1. ordered ScGa0.5Al0.5O3 [P-6m2]: SevenNet-l3i5 (machine-learned potential) lowest Γ-point phonon frequency excluding acoustic modes (imaginary reported as negative) 120.9 cm^-1
2. Zr3NbC4 [Pm-3m]: PW91 calculated E_gap 0.0 eV
3. TaSi5C5Sn [P3], -3% axial strain in the [11-20] direction: DFT (PBE) DOS near EF (about ±0.4 eV) 0.242 states/eV per atom, energy relative to the unstrained structure 6.754 meV atom⁻¹, uniaxial normal stress (compression negative) -5.722 GPa
4. BiInSb4Te9, freestanding sheet, -1.6% in-plane biaxial strain: HSE06@PBE (remark: doubtful: the k-points may have missed a band edge, or a crossing of bands) valence band maximum below the vacuum level 5.0 eV
5. Zn2STe [P-4m2], -1.5% biaxial strain in the (110) plane: rev-vdW-DF2 electron effective mass 0.10 mₑ
6. NbMoN2 [P-3m1], -1% axial strain in the [0001] direction: DFT (PBE) length of lattice vector a 2.898 angstrom, cell length c 5.697 angstrom, mass per unit volume 8.691 g cm⁻³, mean NN distance 2.190 angstrom, d_min(Nb–first shell) 2.212 angstrom, longest center-to-vertex distance in the Nb coordination polyhedron 2.212 angstrom
7. h-boron nitride [P63/mmc], P = 2 GPa: r²SCAN+rVV10 ΔV/V -4.181 %
8. NaCl-type lithium fluoride: DFT-LDA (remark: without LO-TO splitting) maximum zone-center phonon frequency (no LO-TO splitting) 345 cm^-1 [observed: highest zone-centre phonon = 305.2 cm⁻¹]
9. In5AlN3As3 [Cm], +1.5% axial strain in the [010] direction: DFT (PBE) volume per atom 21 Å3/atom
10. FePtPdNi [Cmmm]: DFT (PBE) longest center-to-vertex distance in the Ni coordination polyhedron 2.816 angstrom
11. LuCo2P2 [I4/mmm]: DFT (PBE) length of lattice vector a 3.836 angstrom, cell length c 18.36 angstrom
12. MgZr2O5 [Cmcm]: rigid-ion Morse (force field) volume per atom 14 Å3/atom
13. AuInSe2 [P3m1]: DFT (PBEsol) DOS near EF (about ±0.2 eV) 0.178 states/eV per atom
14. WPtPd2Si4 [Pm]: PET-OMat-S (machine-learned potential) bulk elastic modulus 159 GPa
15. lanthanum lutetium oxide (LaLuO3) [P3m1]: r²SCAN+rVV10 (remark: doubtful) directionally averaged hole effective mass (harmonic mean) 1.166 mₑ
16. Li2PdSb [F-43m]: DFT (PBE) calculated E_gap 0.0 eV